Simulation summary

With perturbation theory (r²SCAN), we obtain for tetragonal Cu₂MgSiTe₄ (space group #121) an optical dielectric constant (AMSET input) of 9.3. Calculations on HfNb2C3 (space group P-3m1) with Ziman's formula (on r²SCAN's electron-phonon coupling, with PBEsol's spin-orbit correction) yield a d ln ρ_e-ph/dT at T = 300 K (r2SCAN, SOC-corrected where applicable) of 0.422 % per K. Calculations on defect chalcopyrite HgIn₂Se₄ with r²SCAN+rVV10 yield a theoretical density of 6.20 g/cc, an energy relative to the most stable decomposition products of -22 meV atom⁻¹ and a crystal binding energy relative to isolated atoms of 2.98 eV/atom. When HgIn2Se4 (I-4) is measured, the density is 6.3 g/cm³ (defect chalcopyrite). With r²SCAN, we obtain for Fe5Pt (space group Cmmm) a volume of 12.5 Å³/atom. Calculations on zircon-type LuVO₄ (space group #141) with perturbation theory (r²SCAN) yield an optical dielectric constant (AMSET input) of 4.1. With HSE06, on the structure from r²SCAN+U, of the electrons alone, at long wavelengths, we obtain for monoclinic Ca₂TaMoO₆ (space group #14) a refractive index (RI) of 2.183 and an optical birefringence of 0.026. With optB86b-vdW, we obtain for tetragonal TaMo₂ (space group #139) an E_f of -0.17 eV/atom. Calculations on Sr2CaTeO6 (space group P21/c) with r²SCANh yield a volume of 13.8 Å³/atom. As measured, it has a volume of 13.91 Å³/atom (diffraction).